Simulation summary

1. Au$_2$MgSiSe$_4$ (space group I-42m): DFT-r2SCAN computed direct band gap 0.257 eV
2. Lu$_6$TeO$_{12}$ (space group R-3): SOGGA11 (remark: doubtful: it includes the strain energy of another functional's geometry) heat of formation -2.66 eV atom⁻¹
3. C$_4$H$_5$N$_3$O$_2$ (space group P1), at 3 GPa: optPBE-vdW (remark: doubtful: it relaxed to a cell whose proportions differ from the given one's by over 8%) volume 8.4 Å^3/atom [expt.: C4H5N3O2 (P1) at ambient pressure: volume = 9.69 Å³/atom (105 K, diffraction)]
4. 2H-NbS$_2$ (space group P6$_3$/mmc), +2.25% biaxial strain in the (0001) plane, other dimensions held: r2SCAN+D3(BJ) computed VBM–CBM gap 0.00 eV [expt.: unstrained NbS2 (2H, P63/mmc): band gap = 0 eV (a metal, no gap)]
5. MoPt3 (space group Pm-3m), -0.75% biaxial strain in the (001) plane: SevenNet-0 (machine-learned potential) volume 15.7 Å^3/atom
6. Zn$_2$PbMgSe$_4$ (space group I-42m): BEEF-vdW directionally averaged hole effective mass (harmonic mean) 0.818 m0
7. BiZnCu (space group Cmcm): r2SCAN+rVV10 D(E) averaged from about 0.2 eV below to about 0.2 eV above E$_F$ 0.251 states/eV per atom
8. Ni$_5$Lu (space group P6/mmm), +2% uniaxial strain along [0001]: DFT-r2SCAN magnetization M 0.31 μ_B/atom
9. Si: DFT-r2SCAN volume 20.1 Å^3/atom [expt.: volume = 20.02 Å³/atom (300 K, diffraction)]
10. U$_3$O$_8$ (space group Cmmm), +2.25% biaxial strain in the (010) plane, other dimensions held: DFT-PBEsol magnetization M 0.18 μ_B/atom
11. GaAlCu$_3$NiHf$_2$ (space group P3m1): DFT-r2SCAN volume 14.7 Å^3/atom
12. FeZr$_3$Hf$_3$Sb$_2$ (space group P-62m): DFT-r2SCAN volume 20.9 Å^3/atom
13. Al$_2$Ga$_4$PSb$_5$ (space group P3m1), +1.5% uniaxial strain along [1-100]: vdW-DF2 elastic strain energy 1.397 meV per atom, applied uniaxial stress (σ > 0 for tension) 0.987 GPa
14. Ge9Si (space group I-4): DFT-PBEsol (remark: doubtful: the gap is so narrow that the bands may be inverted) conduction-band effective mass 0.11 m0
15. In$_2$NBi (space group P3m1): DFT (LDA) D(E) averaged from about 0.2 eV below to about 0.2 eV above E$_F$ 0.380 states/eV per atom
16. I$_2$Br (space group C2), +1% uniaxial strain along [100], other dimensions held: SOGGA (remark: doubtful) directionally averaged hole effective mass (harmonic mean) 0.979 m0
17. LaCd$_5$Sr$_4$ (space group P4/mmm): SOGGA volume 30.6 Å^3/atom
18. SrTi2HfO6 (space group P4/mmm), at 6 GPa: optB88-vdW D(E) averaged from about 0.2 eV below to about 0.2 eV above E$_F$ 0.466 states/eV per atom
19. Ni$_2$PdCoMn$_2$ (space group P4/mmm), at 4 GPa: DFT-PBEsol volume 11.9 Å^3/atom
20. Al$_4$Ag$_2$PtIr (space group P4mm): SevenNet-l3i5 (machine-learned potential) lowest ω$_{opt}$(Γ) (< 0 if imaginary) 22.76 cm⁻¹
21. V2TiMoS8 (space group Pmm2): HSE06+D3(BJ) D(E) averaged from about 0.4 eV below to about 0.4 eV above E$_F$ 0.145 states/eV per atom, spin polarization ratio near the Fermi energy 19.46 %, maximum atom-resolved spin moment 0.918 μB
22. GeAs$_4$STe$_6$ (space group P-3m1), +1.5% biaxial strain in the (0001) plane, other dimensions held: r2SCAN+rVV10 elastic strain energy 4.528 meV per atom, average in-plane stress (tensile positive) 1.774 GPa
23. NiGe$_2$ (space group C2/m): DFT-HSE06 D(E) averaged from about 0.2 eV below to about 0.2 eV above E$_F$ 0.252 states/eV per atom
24. MnS (space group P4$_2$/mnm): PET-OMat-S (machine-learned potential) (remark: not the ground state) elastic stiffness constant C$_{44}$ 13.73 GPa, Poisson's ratio (Voigt–Reuss–Hill average) 0.350, aggregate compressional wave velocity V$_P$ 4.853 km/s, speed of sound (shear waves, polycrystal) 2.330 km/s, Debye temperature from elastic constants 271.8 K [expt.: MnS (NaCl type, Fm-3m): Debye temperature = 299 K (298 K, diffraction, X-ray Debye-Waller factors)]